DFT results

Os2B3 (P6_3/mmc, no. 194) by LDA → cell volume per atom 9.4 A^3/atom
RhCo3Ni2Ga6 (I4/mmm, no. 139), +1.5% biaxial strain in the (110) plane by r2SCAN → length of lattice vector a 4.092 Å, lattice parameter c 17.72 Å, crystal density 9.132 g cm⁻³, average nearest-neighbour interatomic distance 2.515 Å, shortest Co–neighbor distance in the first coordination shell 2.509 Å, longest Co bond length in the first coordination shell 2.549 Å
Ti6CuRhPt4 (Cmmm, no. 65) by PBEsol (remark: doubtful: it relaxed to a cell whose proportions differ from the given one's by over 8%) → cell volume per atom 14.7 A^3/atom
NaCuCdS2 (P3m1, no. 156), at 6 GPa by PET-MAD-S 1.6 (machine-learned potential) → cell volume per atom 18.0 A^3/atom
Cs3ScF6 (Fm-3m, no. 225) by PBEsol → cell volume per atom 21.9 A^3/atom
Pt2NiTi3 (R3m) by r2SCAN → near-Fermi-level density of states (DOS, window half-width ≈ 0.2 eV) 1.026 states/eV per atom
InGeBi (Cm) by PET-OMat-S (machine-learned potential) → Hill-averaged shear modulus G_H 10.28 GPa, Hill-averaged Young's modulus 28.11 GPa, ν_H 0.367, longitudinal sound speed in the polycrystalline material 2.490 km/s, v_t (polycrystal) 1.140 km/s, Debye temperature from elastic constants 126.3 K
CsSrBi (P4/nmm, no. 129) by HSE06+BSE → median energy of optical transitions 2.904 eV
CuAlF6 (R-3, no. 148) by PBEsol+DMFT → maximum PM-phase persistent d-shell moment 1.802 Bohr magnetons, largest instantaneous d-electron local moment 1.848 Bohr magnetons
Ga2S2Te (I4_1md, no. 109) by HSE06 → length of lattice vector a 7.140 Å, lattice parameter c 10.25 Å, crystal density 4.208 g cm⁻³
Mg4La2PtAg (Amm2, no. 38) by LDA → near-Fermi-level density of states (DOS, window half-width ≈ 0.2 eV) 0.564 states/eV per atom
Hf2Pb2C (R-3m) by r2SCAN → computed electronic band gap 0.00 eV
BaCu2O2 (I4_1/amd, no. 141), +3% biaxial strain in the (001) plane by CHGNet 0.3.0 (machine-learned potential) → elastic strain energy 7.090 meV atom⁻¹, average of the two in-plane principal stresses (tension taken as positive) 2.006 GPa
MgZnO2 (I-42d), -0.75% biaxial strain in the (001) plane by LDA → effective mass of electrons 0.27 m₀
CoAg6Al (P4/mmm, no. 123) by PET-OMat-S (machine-learned potential) → bulk modulus 98 GPa
Zr3Pd2PtIn3 (P-62m, no. 189) by HSE06 → computed electronic band gap 0.00 eV
C10H14N4O3 (P-1), at 2 GPa by HSE12s → effective mass of electrons 1.35 m₀
Cr2OTeBr2 (Pmmn), at 1 GPa by HSE06 → highest spin moment of any atom 3.295 Bohr magnetons
LiMnAs (P4/nmm, no. 129) by PBEsol (remark: not the ground state) → near-Fermi-level density of states (DOS, window half-width ≈ 0.2 eV) 0.480 states/eV per atom, spin polarisation near the Fermi level -52.62 %, highest spin moment of any atom 2.694 Bohr magnetons, magnetocrystalline anisotropy energy (MAE, easy axis positive) -0.119 meV atom⁻¹, magnetocrystalline anisotropy energy density (positive for an easy axis) -1.434 MJ/m³, orbital magnetic moment of the most magnetic element 0.022 Bohr magnetons; vs experiment: LiMnAs (tetragonal, antiferromagnetic, P4/nmm): ordered moment 3.72 μB (for Mn, 1.6 K, neutron powder diffraction)
Ba2TiNbO6 (P4/mmm, no. 123) by MACE-MPA-0 (machine-learned potential) → Hill-averaged shear modulus G_H 87.55 GPa, Hill-averaged Young's modulus 221.7 GPa, elastic constant C11 285.6 GPa, elastic constant C12 96.83 GPa, elastic constant C13 98.67 GPa, elastic constant C33 263.0 GPa
SnF3Br (Pmmn) by r2SCAN+D3(BJ) → crystal density 4.374 g cm⁻³, average nearest-neighbour interatomic distance 2.039 Å, length of lattice vector a 4.137 Å, unit-cell parameter b 6.335 Å, average F-site bond length (first coordination sphere) 1.956 Å
TaMn2Ga (Fm-3m, no. 225) by PBEsol → cell volume per atom 12.9 A^3/atom
MgCdHg2Te4 (P3m1) by PET-OMat-S (machine-learned potential) (remark: without LO-TO splitting) → highest-frequency Γ mode without LO–TO splitting 244 cm^-1
Sr2CrTaO6 (I4/m, no. 87) by GW (G0W0 from r2SCAN) (remark: not the ground state) → computed electronic band gap 3.22 eV
Al2Co5Ni (I4/mmm, no. 139) by EAM (force field) → cell volume per atom 12.4 A^3/atom
MoAl8 (I4/mmm) by r2SCAN+D3(BJ) → cell volume per atom 15.3 A^3/atom
NaLiMgZrSe4 (P2/m, no. 10), -0.5% uniaxial strain along [100] by HSE06 → effective mass of electrons 0.48 m₀
Sn3PtS7Te (R3m, no. 160), +3% uniaxial strain along [0001], other dimensions held by vdW-DF-C09 (remark: doubtful) → effective mass of electrons 0.69 m₀
CaBi4O6Br2 (I4/mmm, no. 139) by r2SCAN+D3(BJ) → crystal density 7.826 g cm⁻³, average nearest-neighbour interatomic distance 2.393 Å, length of lattice vector a 3.904 Å, lattice parameter c 31.51 Å, average of the 8 shortest interatomic distances from the Ca site 2.442 Å
RbGdSeS (P2/m, no. 10), on the lattice of CsGdSeS by SevenNet-l3i5+D3(BJ) (machine-learned potential) → bulk modulus 27 GPa
C7H6ClNO4S (P-1, no. 2), -1.5% uniaxial strain along [001] by optB86b-vdW (remark: doubtful: the cell may not be fully relaxed) → computed direct band gap 2.505 eV
ZnS (P63mc), at 10 GPa by HSE06 → computed direct band gap 3.909 eV; vs experiment: ZnS (sphalerite, F-43m) at ambient pressure: band gap 3.7 eV (0 K)